Computed values

PBE run on SnIn in Fd-3m (remark: doubtful: it includes the strain energy of another functional's geometry) finished: relative energy E_rel (reference: C2/m ordering) = 1.032 meV/atom
HSE06 run on rock-salt CaTe in Fm-3m finished: calculated smallest valence-to-conduction band gap at the same k-point = 3.625 eV
PBE run on cassiterite (SnO₂), under biaxial strain of +1% in the (001) plane finished: calculated bandgap = 0.56 eV [experimental value: unstrained SnO2 (rutile, P42/mnm): band gap 3.8 eV (powder, UV-vis-NIR diffuse reflectance)]
PBE run on SrAl2ZrO6 in P-3m1 finished: calculated smallest valence-to-conduction band gap at the same k-point = 2.403 eV
r²SCAN run on FeRuTe₄ in P2/m finished: volume per atom = 22.2 Å³ per atom
PET-OMAD-S (machine-learned potential) run on Hf4CN3 in C2/m, C2/m order with 46% unlike pairs finished: Voigt–Reuss–Hill shear modulus = 167.1 GPa, isotropic Young's modulus in the Voigt–Reuss–Hill (VRH) scheme = 412.4 GPa, Voigt-Reuss-Hill Poisson ratio ν_VRH = 0.234, longitudinal sound velocity vl (polycrystalline) = 5.913 km s⁻¹, vt (polycrystal) = 3.485 km s⁻¹, ΘD (elastic) = 508.1 K
PBE+D3(BJ) run on ordered In₀.₂₅Al₀.₇₅N in Cm, +1% [001] uniaxial strain, lateral dimensions fixed finished: me* = 0.24 m0
PBE run on BiSb₃S₃Te₃, two-dimensional crystal (remark: doubtful) finished: EA = 4.22 eV
PBE+D3(BJ) run on ordered AlSe₀.₅S₀.₅ in R3m finished: εs = 8.3
r²SCAN run on Al2PSb in P3m1 finished: volume per atom = 24.7 Å³ per atom
PBE run on Bi2SbAsSe3Te3, sheet, +2% biaxial strain in its plane finished: calculated smallest valence-to-conduction band gap at the same k-point = 0.915 eV
PBE run on TaSe2, sheet, -0.75% uniaxial strain along a shortest lattice vector (remark: without LO-TO splitting) finished: highest Γ-point phonon frequency = 253 cm-1
PET-OMat-S (machine-learned potential) run on Al₆Ni₂Ru in P3̄m1 finished: bulk modulus = 113 GPa
HSE06@PBE run on phenacite-type Ge₃N₄, +3.6% [11̄00] uniaxial strain finished: calculated smallest valence-to-conduction band gap at the same k-point = 3.345 eV
LDA run on InGa3TeSe3 in P3m1 finished: volume per atom = 25.8 Å³ per atom
r²SCAN run on lautite (CuAsS) in Pnma finished: volume per atom = 19.3 Å³ per atom [experimental value: volume 19.35 Å³/atom (298 K, diffraction)]
LDA run on BN in Fmm2 (remark: doubtful: it includes the strain energy of another functional's geometry) finished: ΔE (vs. R3m phase) = 2.38 meV/atom
PBEsol run on orthorhombic perovskite RuCaO₃, +1.6% [100] uniaxial strain finished: maximum first-shell bond length around calcium = 2.639 angstrom, mean ε_trans = -0.640 %
LDA run on hexagonal CuSe finished: mean density of states in a window of roughly ±0.4 eV centred on EF = 0.331 states/eV per atom
EAM (force field) run on cubic Laves phase Co₂Ti, +3% [001] uniaxial strain, lateral dimensions fixed finished: energy difference ΔE with respect to the unstrained lattice = 7.994 meV/atom, σ (uniaxial, tension positive) = 6.201 GPa
PBE+D3(BJ) run on Mo₃WS₅Se₃ in Pm, +2% [010] uniaxial strain finished: a = 5.510 angstrom, length of lattice vector b = 3.262 angstrom, c = 12.37 angstrom, calculated density = 6.489 g/cm3, average distance from each atom to its closest neighbor = 2.428 angstrom, distance from sulfur to the closest atom in its first coordination shell = 2.389 angstrom
PBEsol run on MnAu₂GeS₄ in I4̄2m finished: magnetic moment = 0.61 μB per atom
LDA run on NiPtFe₂ in Cmmm, -3% [001] uniaxial strain, lateral dimensions fixed finished: magnetic moment = 1.54 μB per atom
PBEsol run on ordered Cd₀.₇₅Hg₀.₂₅Te in Cm, under biaxial strain of -1% in the (100) plane finished: energy difference ΔE with respect to the unstrained lattice = 1.763 meV/atom, mean in-plane stress σ∥ (positive = tensile) = -0.746 GPa